Calculated properties

| Crystal | Space group | experimental value | Method | Result |
|---|---|---|---|---|
| δ-molybdenum mononitride | P6_3mc, #186 | shear modulus 190 GPa (ultrasonic sound velocities) | r2SCAN+D3 | shear modulus (isotropic average) 210 GPa; isotropic Young's modulus 529 GPa; polycrystalline Poisson's ratio ν 0.261; elastic constant C11 565 GPa; elastic constant C12 256 GPa; elastic constant C13 231 GPa |
| tetragonal Rh2VSn intermetallic | I4/mmm, #139 | volume 15.04 Å³/atom (diffraction) | SCAN | V/N 15.0 Å3/atom |
| cubic potassium metal (K) | Im-3m, #229 | C44 1.88 GPa (single crystal, 298 K, adiabatic) | vdW-DF-cx | elastic constant C33 3.8 GPa; elastic constant C44 2.7 GPa; elastic constant C66 2.7 GPa |
| rocksalt silver monofluoride | - | cohesive energy 135.5 kcal/mol (NaCl type) | DFT-r2SCAN | E_coh 3.01 eV atom⁻¹ |